Computed values

crystal  symmetry  method  result  observed
Ca3InSb3  Pnma, no. 62  r2SCAN+rVV10 shifted to the HSE06 gap  theoretical energy difference ΔE (absorption onset minus band gap) 0.59 eV; direct absorption onset at α = 10 μm⁻¹ 1.84 eV; direct-transition absorption coefficient α(589 nm) 20 per μm; ideal solar cell efficiency for a 0.5 μm thick absorber with direct absorption only 12.6 %  -
Rb5LiBi2  P63/mmc, no. 194  r2SCAN+rVV10  average Rb Bader charge 0.68 e; average Li Bader charge 0.83 e; average Bi Bader charge -2.12 e  -
Y3Ag3Au2  P-62m, no. 189  DFT (r2SCAN)  incompressibility 82 GPa  -
CaTiNi2  P4/mmm, no. 123  DFT (r2SCAN)  unscreened Drude plasma energy 4.18 eV; unscreened plasma energy (minimum over polarisation directions) 3.12 eV; lowest plasmon frequency 12.88 eV; fraction of incident sunlight absorbed by an opaque specimen 42 %; T_vis of a 10 nm film 27 %; spectral width of the hyperbolic regime 0.00 eV  -
Ca2Ag3AsO6  C2/m, no. 12  DFT (r2SCAN)  n(O 2p) per atom summed over filled states 5.1; band center ε_2p − E_VBM of occupied O states -3.09 eV  -
Mo8Mn  I4/mmm, no. 139  DFT (r2SCAN)  max. atomic-sphere spin moment ms 3.34 μB  -
Rb2Pb2Si2O7  P-3m1, no. 164  DFT (r2SCAN)  formation energy from the elements -2.3 eV atom⁻¹  -
Rh5Ir4Zn  P4/mmm, no. 123  DFT (r2SCAN)  real part of the dielectric constant at a wavelength of 633 nm -26; ε2 at 633 nm 38  -
InPuCl5  P1, no. 1  r2SCAN+U  net magnetic moment μ 0.0 μB/atom  -
WMo2Te6  P-6m2, no. 187  r2SCAN+rVV10  average Bader volume per W atom 16.8 Å^3; average Bader volume per Mo atom 16.1 Å^3; average Bader volume per Te atom 31.7 Å^3  -
CaPt12B6  R-3m, no. 166  DFT (r2SCAN)  unsigned quadrupole coupling constant (QCC) of B 1.74 MHz; highest zero-field quadrupole resonance frequency of the B nuclei 0.868 MHz  -
SrTiNiP2  I-4m2, no. 119  DFT (r2SCAN)  resistivity × MFP, worst axis 570 ×10⁻¹⁶ Ω m²  -
CsKTiSeS2  C2/m, no. 12  r2SCAN+rVV10  volume 32 Å³ per atom  -
PbGa2UBr8  P2/m, no. 10  r2SCAN+U  main component Vzz of the EFG tensor at Pb -10.4 ×10²¹ V/m²; quadrupole asymmetry parameter for lead 0.97; main component Vzz of the EFG tensor at Ga 3.87 ×10²¹ V/m²; quadrupole asymmetry parameter for gallium 0.39; unsigned quadrupole coupling constant (QCC) of Ga 16.0 MHz; highest zero-field quadrupole resonance frequency of the Ga nuclei 8.20 MHz  -
TiCu4Al  Cmmm, no. 65  DFT (r2SCAN)  Im ε_inter at ħω = 0.5 eV 22; Im ε_inter at ħω = 0.75 eV 22; Im ε_inter at ħω = 1 eV 25; Im ε_inter at ħω = 1.25 eV 25; Im ε_inter at ħω = 1.5 eV 28; Im ε_inter at ħω = 2 eV 21  -
MnGe  P213  DFT (r2SCAN)  shear modulus G 57.4 GPa; elastic modulus 138 GPa; transverse contraction ratio 0.20; crystallographic density Dx 7.40 g cm⁻³; bulk modulus 78.0 GPa; universal anisotropy 0.02  bulk modulus = 106 GPa (cubic B20, powder, neutron diffraction under pressure)
C7H14CdN2O11P2  P-1, no. 2  r2SCAN+rVV10  n(C 2p) per atom summed over filled states 2.5; band center ε_2p − E_VBM of occupied C states -5.42 eV; n(P 3p) per atom summed over filled states 1.3; band center ε_3p − E_VBM of occupied P states -5.92 eV; n(O 2p) per atom summed over filled states 5.0; band center ε_2p − E_VBM of occupied O states -3.76 eV  -
Fr2KTbI6  Fm-3m, no. 225  r2SCAN+rVV10  volume 49 Å³ per atom  -
Mg5Pt6Sn  Cmmm, no. 65  DFT (r2SCAN)  spectral width of the hyperbolic regime 0.00 eV; mean imaginary part of the interband dielectric function from 800 to 2500 nm 27  -
Mg3In  Pmmm  DFT (r2SCAN)  formation energy from the elements -0.1 eV atom⁻¹  -
Sc2Pt9In  P4/mmm, no. 123  DFT (r2SCAN)  DOS at EF with SOC 0.72 per eV per atom  -
Y4IrGa12  Im-3m, no. 229  DFT (r2SCAN)  shear modulus G 60.2 GPa; elastic modulus 148 GPa; transverse contraction ratio 0.23; crystallographic density Dx 7.33 g cm⁻³; bulk modulus 91.0 GPa; universal anisotropy 0.00  -
Ba3MnFe2O8  P-3m1, no. 164  r2SCAN+U  E_above_hull 81 meV per atom; crystallographic density Dx 5.65 g cm⁻³  -
SrLa4Al5  P4/mmm, no. 123  DFT (r2SCAN)  average Sr Bader charge 1.23 e; average La Bader charge 1.10 e; average Al Bader charge -1.13 e  -
ZrPtAl  P-62c, no. 190  DFT (r2SCAN)  σ_abs/V for a small spherical nanoparticle in water at λ = 400–700 nm 14 μm²/μm³; σ_abs/V for a small spherical nanoparticle in water at λ = 700–1350 nm 3.6 μm²/μm³  -
Ba2SrGa2As4  C2/m, no. 12  r2SCAN+rVV10  formation energy from the elements -1.1 eV atom⁻¹  -
V3Ni7  C2/m, no. 12  DFT (r2SCAN)  n(V 3d) per atom summed over filled states 4.0; mean energy of the filled vanadium 3d states measured from the Fermi level -2.58 eV; n(Ni 3d) per atom summed over filled states 8.8; mean energy of the filled nickel 3d states measured from the Fermi level -2.49 eV  -
CaAg8Al4  I4/mmm, no. 139  DFT (r2SCAN)  spectral width of the hyperbolic regime 0.00 eV; mean imaginary part of the interband dielectric function from 800 to 2500 nm 49  -
C11H11Br2N2Sb  P21/m, no. 11  r2SCAN+rVV10  effective electron mass in the b direction 0.94 m_0; electron mass 3° off the ab-plane normal 5.2 m_0; electron effective mass at 3° from the a axis 16 m_0  -
Zr4PtZn  I422, no. 97  DFT (r2SCAN)  reflectance at 450 nm 53 %; reflectance at 550 nm 57 %; reflectance at 633 nm 62 %; reflectance at 650 nm 63 %  -
C18H4CuF10N2O4  P-1, no. 2  r2SCAN+rVV10  incompressibility 15 GPa  -
LaAu3Zn2  Cmcm, no. 63  DFT (r2SCAN)  lightness in the CIE L*a*b* color space 81; CIELAB a* -1; b* 5; metric chroma C*ab 6  -